Sr2LaNi4O8 (Amm2) by PBE+U => a-axis length 3.848 Å, b 3.996 Å, lattice constant c 26.93 Å
Ga$_{3}$AlN$_{2}$As$_{2}$ (P3m1) by PBE+D3(BJ) => electronic DOS in a window of about ±0.2 eV centered on the Fermi energy 0.129 states/eV per atom
t-HfO$_{2}$, biaxial ε$_{∥}$ = +4.5%, (001) plane by r2SCAN (remark: doubtful) => hole effective mass m$_{h}$* harmonically averaged over directions 1.316 m₀
wurtzite BP (P6$_{3}$mc) by r2SCAN => average volume per atom 11.7 Å3/atom [observed: BP (F-43m): volume 11.77 Å³/atom (diffraction)]